DFT results

* rutile-type tungsten(IV) oxide: GGA-PBEsol (remark: without LO-TO splitting) top optical phonon 749 cm-1
* CoPtPd2Si4 (space group #6): MACE-MPA-0 (machine-learned potential) (remark: without LO-TO splitting) top optical phonon 377 cm-1
* B2 TiCo: GGA-PBE (remark: without LO-TO splitting) top optical phonon 229 cm-1
* zincblende SiGe: r²SCAN (remark: without LO-TO splitting) top optical phonon 415 cm-1; vs experimental value: Si0.5Ge0.5 (diamond-type random alloy, Fd-3m): highest zone-centre phonon = 490 cm⁻¹ (film, 300 K, Raman scattering)
* Zn6PAs3 (space group #166): PET-OMAD-S (machine-learned potential) (remark: without LO-TO splitting) top optical phonon 262 cm-1
* CsCl-type MgPd: r²SCAN (remark: without LO-TO splitting) top optical phonon 244 cm-1
* PaIr3 (space group #221): optB86b-vdW (remark: without LO-TO splitting) top optical phonon 171 cm-1
* In3AlGa2As6 (space group P31m): GGA-PBEsol (remark: without LO-TO splitting) top optical phonon 330 cm-1